Computed values

r2SCAN meta-GGA gives triclinic CdAl2SeTe3 (P1) a static permittivity of 9.

MS-B86bl gives trigonal Co2GaGe2 (P-3m1) an energy of formation of -0.2 eV per atom.

r2SCAN meta-GGA gives trigonal Y2Tl2SSe3 (P3m1) a mean electron mass of 0.45 electron masses.

PET-OMat-S (machine-learned potential) gives orthorhombic Rb2K2Sr3CaSb4 (Fmm2) a shear modulus (Hill average) of 6.94 GPa, a Young's modulus (Hill average) of 18.01 GPa, a highest zone-centre vibration of the computed cell of 178.2 cm⁻¹, an energy of mixing from RbKCa2Sb2 and RbKSr2Sb2 in the P4mm structure of 2.172 meV/atom, a Poisson's ratio (Hill average) of 0.297 and a longitudinal speed of sound in a polycrystal of 2.730 km/s.

r2SCANh predicts that Ga7AlP8 (R3m) has a computed smallest direct gap of 2.626 eV.

Experiment gives ScN (Fm-3m) a volume of 10.94 Å³/atom (diffraction). SevenNet-0 (machine-learned potential) predicts that zincblende ScN (F-43m) has a volume of 15 Å³ per atom.

r2SCAN meta-GGA gives tetragonal TaCu3 (I4/mmm) (at the lattice parameters of TaNi3) a mean distance to the nearest neighbour of 2.545 Å and a mean distance from the Cu site to its 12 nearest neighbours of 2.571 Å.

DFT-LDA predicts that trigonal CdHfN2 (P3m1) has a mean electron mass of 0.24 electron masses.